DFT results

When α-quartz SiO2 (P3121) (+2.4% biaxial strain in the (0001) plane, other dimensions held) is calculated with PW91 (remark: doubtful), the harmonic average of the effective mass of holes over crystal directions is 3.443 m_0.

In experiments on unstrained NbSb2 (C2/m), the volume is 22.35 Å³/atom (diffraction). When NbSb2 (C2/m) (-2.4% biaxial strain in the (010) plane) is calculated with DFT (r2SCAN), the volume is 22 Å^3/atom.

In the lab, CdSnO3 (R-3) shows a = 5.453, c = 14.96 Å (ilmenite, 298 K). In the lab, CdSnO3 (perovskite type, Pnma) shows a density of 7.615 g/cm³ (X-ray cell volume). When rhombohedral CdSnO3 is calculated with DFT-PBEsol, the lattice constant a is 5.493 Å, the lattice parameter c is 14.99 Å, the volumetric mass density is 7.098 g cm⁻³, the average nearest-neighbor distance is 2.095 Å, the smallest first-neighbour distance of oxygen is 2.061 Å and the longest O bond length in the first coordination shell is 2.227 Å.

We ran DFT-PBEsol on Sr2HfTiO6 (Fm-3m) and found that its formation energy from the elements is -3.3 eV atom⁻¹.

We ran hybrid DFT (HSE06) on Li5TaO5 (C2/m) and found that its computed min. direct gap is 5.364 eV.

Measurements on CuGaS2 (I-42d) find a bulk modulus of 97 GPa. When CuGaS2 (Amm2) is calculated with SevenNet-0+D3(BJ) (machine-learned potential), the compression modulus is 67 GPa.

We ran optB86b-vdW on Al2NP (P3m1) (-1.5% biaxial strain in the (10-10) plane) and found that its E_strain is 5.337 meV per atom and its average in-plane stress (tensile positive) is -3.772 GPa.

We ran MACE-MPA-0 (machine-learned potential) on marcasite-type FeSe2 (+1.5% uniaxial strain along [001]) and found that its minimum optical phonon frequency ω_min at the Γ point (imaginary modes negative) is 113.5 cm⁻¹.

We ran PBEsol+SOC on a freestanding sheet of TiGePTe2 and found that its DOS within ~0.2 eV of EF is 0.470 states/eV per atom.

We ran DFT-PBE on Rb2AuInI6 (P4/mmm) (on the lattice of Cs2AuInI6) and found that its DOS within ~0.2 eV of EF is 0.116 states/eV per atom.

When ordered NiGe0.5Si0.5 (P21) (+2% biaxial strain in the (001) plane) is calculated with DFT-PBEsol, the lattice constant a is 4.678 Å, the lattice constant b is 4.616 Å, the lattice parameter c is 4.474 Å, the volumetric mass density is 7.500 g cm⁻³, the average nearest-neighbor distance is 2.376 Å and the smallest first-neighbour distance of silicon is 2.348 Å.

When HfWO4 (Pc) (-2.25% biaxial strain in the (100) plane) is calculated with MACE-MPA-0 (machine-learned potential), the average in-plane stress (tensile positive) is -7.080 GPa.